Calculated properties

DFT-r2SCAN predicts that trigonal Nb₃WC₂N₂ in P3m1, No. 156 has a crystallographic density Dx of 9.967 g cm⁻³, a mean NN distance of 2.177 Å, an a of 2.989 Å, a unit-cell parameter c of 11.08 Å and an average W-site bond length (6 nearest neighbors) of 2.177 Å.
DFT-r2SCAN predicts that rhombohedral tin silicide (SnSi₇) in R3̄m, No. 166 has a crystallographic density Dx of 3.049 g cm⁻³, a mean NN distance of 2.389 Å, an a of 3.883 Å, a unit-cell parameter c of 78.90 Å and an average Sn-site bond length (4 nearest neighbors) of 2.719 Å.
DFT-PBEsol predicts that HoCsSe2 in R-3m has a crystallographic density Dx of 6.064 g cm⁻³, a mean NN distance of 3.028 Å, an a of 4.194 Å, a unit-cell parameter c of 24.58 Å and an average Cs-site bond length (6 nearest neighbors) of 3.536 Å.
DFT-HSE06 gives GaIn3AlN5 in Imm2 a crystallographic density Dx of 6.301 g cm⁻³, a mean NN distance of 2.043 Å, an a of 3.359 Å, a unit-cell edge length b of 3.360 Å, a unit-cell parameter c of 23.87 Å and an average Ga-site bond length (4 nearest neighbors) of 1.983 Å.
DFT-PBEsol gives orthorhombic Co-Al compound Co₅Al₇ in Amm2, No. 38 a crystallographic density Dx of 5.357 g cm⁻³, a mean NN distance of 2.425 Å, an a of 3.588 Å, a unit-cell edge length b of 5.329 Å, a unit-cell parameter c of 15.68 Å and an average Co-site bond length (12 nearest neighbors) of 2.579 Å.
DFT-r2SCAN predicts that rhombohedral sodium copper sulfide (NaCu₃S₂) in R3̄m, No. 166 has a crystallographic density Dx of 4.718 g cm⁻³, a mean NN distance of 2.441 Å, an a of 3.891 Å, a unit-cell parameter c of 22.37 Å and an average S-site bond length (4 nearest neighbors) of 2.446 Å.
DFT-PBEsol predicts that MnPt6In in P4/mmm has a crystallographic density Dx of 18.30 g cm⁻³, a mean NN distance of 2.738 Å, an a of 3.931 Å, a unit-cell parameter c of 7.870 Å and an average Mn-site bond length (12 nearest neighbors) of 2.743 Å.
DFT-r2SCAN predicts that TiPtGe in P4/nmm has a crystallographic density Dx of 9.430 g cm⁻³ and a mean NN distance of 2.605 Å.
DFT-PBEsol gives hexagonal Ce-V compound CeV₂ in P6/mmm, No. 191 a crystallographic density Dx of 7.388 g cm⁻³, a mean NN distance of 2.665 Å, an a of 4.317 Å, a unit-cell parameter c of 3.369 Å and an average Ce-site bond length (14 nearest neighbors) of 3.060 Å.
DFT-r2SCAN gives tetragonal Mo-Cu-Ni-Al compound Mo₁₀CuNiAl₄ in I4̄2m, No. 121 a crystallographic density Dx of 8.316 g cm⁻³, a mean NN distance of 2.499 Å, an a of 6.894 Å, a unit-cell parameter c of 9.998 Å and an average Ni-site bond length (14 nearest neighbors) of 2.850 Å.
DFT-PBEsol predicts that hexagonal Ta-Zn compound TaZn₃ in P6̄m2, No. 187 has a crystallographic density Dx of 10.29 g cm⁻³, a mean NN distance of 2.702 Å, an a of 2.818 Å, a unit-cell parameter c of 8.847 Å and an average Zn-site bond length (12 nearest neighbors) of 2.768 Å.
DFT-PBEsol gives monoclinic Cr-Pd-Zn compound CrPd₂Zn₆ in C2/m, No. 12 a crystallographic density Dx of 8.705 g cm⁻³, a mean NN distance of 2.635 Å, an a of 11.25 Å, a unit-cell edge length b of 3.838 Å, a unit-cell parameter c of 6.118 Å and a β (conventional cell) of 108.4 °.
r2SCAN+D3(BJ) predicts that fcc argon in Fm3̄m, No. 225 (under 4 GPa pressure) has a crystallographic density Dx of 2.556 g cm⁻³. In experiments on Ar (fcc, Fm-3m) at ambient pressure, the density is 1.771 g/cm³ (0 K).
DFT-PBEsol gives tetragonal Mn-Au-Al compound Mn₄AuAl₅ in P4/mmm, No. 123 a crystallographic density Dx of 6.870 g cm⁻³, a mean NN distance of 2.581 Å, an a of 2.767 Å, a unit-cell parameter c of 17.42 Å and an average Au-site bond length (12 nearest neighbors) of 2.815 Å.
DFT-r2SCAN predicts that monoclinic barium zinc lead germanide (Ba₃Zn₂Pb₂Ge₂) in Cm, No. 8 has a crystallographic density Dx of 6.527 g cm⁻³, a mean NN distance of 2.867 Å, an a of 12.94 Å, a unit-cell edge length b of 4.606 Å, a unit-cell parameter c of 9.460 Å and a β (conventional cell) of 95.76 °.
DFT-r2SCAN gives TlSe-type InGaSe₂ in I4/mcm, No. 140 (initial space group I4cm) a crystallographic density Dx of 5.510 g cm⁻³, a mean NN distance of 2.572 Å, an a of 8.232 Å, a unit-cell parameter c of 6.091 Å and a shortest Ga nearest-neighbor distance of 2.414 Å. In the lab, it shows a = 8.051, c = 6.317 Å (X-ray diffraction).